Computed values

AgInTe2O8 (space group C2/m); HSE06 (remark: doubtful: two programs disagree under PBEsol); lattice constant c: 7.819 Å
intermetallic Ta$_{3}$Cr (space group P4/mmm), (100) biaxial strain, ε = +2%; r²SCAN; lattice constant c: 6.731 Å; density: 14.79 g/cm³; mean distance to the nearest neighbour: 2.747 Å; shortest distance from Cr to its first shell of neighbours: 2.699 Å; longest distance from Cr to its first shell of neighbours: 2.699 Å; strain normal to the (100) plane: -2.239 %
CdCN2 (space group R-3m), +1.5% uniaxial strain along [11-20]; r²SCAN; lattice constant c: 14.51 Å; density: 4.759 g/cm³; mean distance to the nearest neighbour: 1.512 Å; shortest distance from C to its first shell of neighbours: 1.228 Å; longest distance from C to its first shell of neighbours: 1.228 Å; mean transverse strain: -0.424 % [experiment: unstrained CdCN2 (R-3m): a = 3.532, c = 14.555 Å (diffraction)]
RbHgInF$_{6}$ (rubidium mercury indium fluoride) (space group P312); r²SCAN (remark: doubtful: two programs disagree under PBEsol); lattice constant c: 5.794 Å
shcherbinaite (vanadium pentoxide), (100) biaxial strain, ε = +3%; r²SCAN (remark: doubtful: two programs disagree under PBEsol); lattice constant c: 4.508 Å; shortest distance from O to its first shell of neighbours: 1.572 Å [experiment: V2O5 (Pmmn): a = 3.564, b = 11.512, c = 4.368 Å (292 K, diffraction, on the paper's own axes)]
TaWGeSi$_{3}$ (space group P4mm), (100) biaxial strain, ε = +1.6%; r²SCAN; lattice constant c: 8.195 Å; density: 9.862 g/cm³; mean distance to the nearest neighbour: 2.662 Å; shortest distance from Ta to its first shell of neighbours: 2.675 Å; longest distance from Ta to its first shell of neighbours: 2.786 Å; strain normal to the (100) plane: -1.125 %
2H-zinc sulfide, (10$\bar{1}$0) biaxial strain, ε = -1%; r²SCAN; lattice constant c: 6.182 Å; density: 4.183 g/cm³; mean distance to the nearest neighbour: 2.324 Å; shortest distance from Zn to its first shell of neighbours: 2.324 Å; longest distance from Zn to its first shell of neighbours: 2.328 Å; strain normal to the (10-10) plane: 0.832 % [experiment: unstrained ZnS (wurtzite 2H, P63mc): density 4.09 g/cm³ (X-ray density); unstrained ZnS (wurtzite, P63mc): a = 3.81, c = 6.23 Å]
InGaZnO4 (space group R3m), +0.5% biaxial strain in the (10-10) plane; r²SCAN; lattice constant c: 25.94 Å; density: 6.322 g/cm³; mean distance to the nearest neighbour: 1.988 Å; shortest distance from In to its first shell of neighbours: 2.188 Å; longest distance from In to its first shell of neighbours: 2.202 Å; strain normal to the (10-10) plane: -0.535 % [experiment: InGaZnO4 (R-3m): density 6.1 g/cm³ (single crystal, epitaxial film, X-ray reflectivity)]
gamma-TiCu, (100) biaxial strain, ε = +1.2%; r²SCAN; lattice constant c: 5.932 Å; density: 6.497 g/cm³; mean distance to the nearest neighbour: 2.587 Å; shortest distance from Cu to its first shell of neighbours: 2.542 Å; longest distance from Cu to its first shell of neighbours: 2.745 Å; strain normal to the (100) plane: -1.408 % [experiment: unstrained TiCu (amorphous): density 6.25 g/cm³; unstrained TiCu (γ, tetragonal, P4/nmm): a = 3.13, c = 5.91 Å (X-ray powder diffraction)]
BiAsO4 (space group I41/a), -1.5% biaxial strain in the (110) plane; r²SCAN; lattice constant c: 11.53 Å; density: 7.716 g/cm³; mean distance to the nearest neighbour: 1.813 Å; longest distance from As to its first shell of neighbours: 1.702 Å; strain normal to the (110) plane: 1.611 % [experiment: unstrained BiAsO4 (tetragonal, I41/a): a = 5.08, c = 11.7 Å; unstrained BiAsO4 (tetrarooseveltite, scheelite type, I41/a): density 7.64 g/cm³ (from X-ray cell)]
KNaTiF6 (space group P312), +1% biaxial strain in the (10-10) plane; r²SCAN; lattice constant c: 5.427 Å; density: 2.493 g/cm³; mean distance to the nearest neighbour: 2.009 Å; shortest distance from F to its first shell of neighbours: 1.875 Å; longest distance from F to its first shell of neighbours: 1.878 Å; strain normal to the (10-10) plane: -0.881 %
intermetallic Nb$_{2}$Ni (space group I4/mcm), (100) biaxial strain, ε = +0.8%; r²SCAN; lattice constant c: 4.896 Å; density: 8.625 g/cm³; mean distance to the nearest neighbour: 2.569 Å; shortest distance from Ni to its first shell of neighbours: 2.448 Å; longest distance from Ni to its first shell of neighbours: 2.646 Å; strain normal to the (100) plane: -0.851 %
Ta$_{2}$WO$_{8}$ (tantalum tungsten oxide) (space group Cm); r²SCAN (remark: doubtful: two programs disagree under PBEsol); lattice constant c: 3.890 Å
ZrVRu2 (space group P4/mmm); r²SCAN (remark: doubtful: two programs disagree under PBEsol); lattice constant c: 6.446 Å
La$_{2}$PdZnAs$_{2}$O$_{2}$ (space group P$\bar{4}$m2), +0.8% [100] uniaxial strain; r²SCAN; lattice constant c: 8.862 Å; density: 6.956 g/cm³; mean distance to the nearest neighbour: 2.458 Å; shortest distance from As to its first shell of neighbours: 2.533 Å; longest distance from As to its first shell of neighbours: 2.542 Å
AgCuZnSiSe$_{4}$ (space group I$\bar{4}$), (100) biaxial strain, ε = -0.5%; HSE06; lattice constant c: 11.64 Å; density: 5.275 g/cm³; mean distance to the nearest neighbour: 2.380 Å; shortest distance from Si to its first shell of neighbours: 2.297 Å; longest distance from Si to its first shell of neighbours: 2.297 Å; strain normal to the (100) plane: 0.603 %
Hf$_{4}$SnPbAs$_{6}$ (hafnium tin lead arsenide) (space group I$\bar{4}$2m), (100) biaxial strain, ε = -0.8%; PBEsol; lattice constant c: 16.24 Å; density: 10.47 g/cm³; mean distance to the nearest neighbour: 2.733 Å; shortest distance from Sn to its first shell of neighbours: 2.682 Å; longest distance from Sn to its first shell of neighbours: 2.968 Å; strain normal to the (100) plane: 0.272 %
K2LiScI2Br4 (space group I4/m), -0.75% biaxial strain in the (110) plane; r²SCAN; lattice constant c: 11.81 Å; density: 3.663 g/cm³; mean distance to the nearest neighbour: 2.876 Å; shortest distance from Li to its first shell of neighbours: 2.705 Å; longest distance from Li to its first shell of neighbours: 2.990 Å; strain normal to the (110) plane: 0.653 %
delafossite silver aluminate (space group R$\bar{3}$m), (10$\bar{1}$0) biaxial strain, ε = +1.6%; r²SCAN; lattice constant c: 18.68 Å; density: 6.143 g/cm³; mean distance to the nearest neighbour: 1.970 Å; shortest distance from Ag to its first shell of neighbours: 2.147 Å; longest distance from Ag to its first shell of neighbours: 2.147 Å; strain normal to the (10-10) plane: -0.765 % [experiment: unstrained AgAlO2 (3-layer polytype, R-3m): a = 2.887, c = 18.316 Å (powder XRD)]
In3O2 (space group R-3m); r²SCAN (remark: doubtful: two programs disagree under PBEsol); lattice constant c: 28.89 Å
intermetallic PbSn (space group R$\bar{3}$m), -3% [1$\bar{1}$00] uniaxial strain; r²SCAN; lattice constant c: 47.12 Å; density: 7.072 g/cm³; mean distance to the nearest neighbour: 2.891 Å; shortest distance from Sn to its first shell of neighbours: 2.840 Å; longest distance from Sn to its first shell of neighbours: 2.925 Å; mean transverse strain: 0.934 %
Na$_{2}$TaBiO$_{6}$ (sodium tantalum bismuth oxide) (space group R3), (10$\bar{1}$0) biaxial strain, ε = +1.6%; r²SCAN; lattice constant c: 14.04 Å; density: 6.984 g/cm³; mean distance to the nearest neighbour: 2.065 Å; shortest distance from Na to its first shell of neighbours: 2.338 Å; longest distance from Na to its first shell of neighbours: 2.376 Å; strain normal to the (10-10) plane: -1.075 %
WO$_{3}$ (tungsten trioxide) (space group P$\bar{4}$2$_{1}$m), (100) biaxial strain, ε = -2.25%; HSE06; lattice constant c: 3.811 Å; density: 7.064 g/cm³; longest distance from O to its first shell of neighbours: 2.166 Å [experiment: unstrained WO3 (P21/c): density 7.3 g/cm³]
H$_{2}$SO$_{4}$ (sulfuric acid) (space group C2/c), at 6 GPa; r2SCAN+D3(BJ) (remark: doubtful); lattice constant c: 8.288 Å; change in volume: -18.21 % [experiment: H2SO4 (C2/c): a = 8.181, b = 4.696, c = 8.563 Å (113 K, diffraction, on the paper's own axes)]
Cs2YbCl4 (space group I4/mmm), +1.5% biaxial strain in the (001) plane; PBEsol; lattice constant c: 16.88 Å; density: 3.996 g/cm³; mean distance to the nearest neighbour: 2.870 Å; strain normal to the (001) plane: -0.673 %
Co$_{3}$Si (cobalt silicide) (space group P6$_{3}$/mmc), (10$\bar{1}$0) biaxial strain, ε = +3%; r²SCAN; lattice constant c: 4.026 Å; density: 8.076 g/cm³; mean distance to the nearest neighbour: 2.421 Å; shortest distance from Co to its first shell of neighbours: 2.420 Å; longest distance from Co to its first shell of neighbours: 2.520 Å; strain normal to the (10-10) plane: -1.969 % [experiment: unstrained Co3Si (P63/mmc): a = 4.98, c = 4.07 Å (powder)]
FeS (iron(II) sulfide) (space group P4/nmm), +2% [100] uniaxial strain; r2SCAN+D3(BJ); lattice constant c: 4.965 Å; density: 4.630 g/cm³; mean distance to the nearest neighbour: 2.137 Å; shortest distance from Fe to its first shell of neighbours: 2.137 Å; longest distance from Fe to its first shell of neighbours: 2.155 Å; mean transverse strain: -0.844 % [experiment: unstrained FeS (mackinawite, P4/nmm): a = 3.675, c = 5.03 Å, density 4.3 g/cm³ (natural mineral, minor Ni, calculated from X-ray cell)]
NaH2N (space group P-421m), -1.5% biaxial strain in the (001) plane; HSE06+D3 (remark: doubtful: two programs disagree under rVV10); lattice constant c: 4.191 Å
tetragonal BeAg2TiS4 (space group I-42m), -1% uniaxial strain along [100]; HSE06; lattice constant c: 11.79 Å; density: 4.103 g/cm³; mean distance to the nearest neighbour: 2.258 Å; shortest distance from Ti to its first shell of neighbours: 2.280 Å; longest distance from Ti to its first shell of neighbours: 2.280 Å; mean transverse strain: 0.402 %
h-BN (space group P63/mmc), -0.75% uniaxial strain along [1-100]; r2SCAN+rVV10 (remark: doubtful); lattice constant c: 6.526 Å [experiment: unstrained BN (hexagonal (h-BN), P63/mmc): a = 2.504, c = 6.661 Å]
Mg$_{2}$Cd$_{3}$Te$_{5}$ (magnesium cadmium telluride) (space group I$\bar{4}$m2), +1.6% [100] uniaxial strain; r²SCAN; lattice constant c: 32.09 Å; density: 4.882 g/cm³; mean distance to the nearest neighbour: 2.818 Å; shortest distance from Cd to its first shell of neighbours: 2.839 Å; longest distance from Cd to its first shell of neighbours: 2.851 Å; mean transverse strain: -0.551 %
BSi$_{2}$As (space group I$\bar{4}$2d), (100) biaxial strain, ε = -0.5%; HSE06; lattice constant c: 9.979 Å; density: 3.673 g/cm³; mean distance to the nearest neighbour: 2.108 Å; shortest distance from Si to its first shell of neighbours: 2.017 Å; longest distance from Si to its first shell of neighbours: 2.017 Å; strain normal to the (100) plane: 0.308 %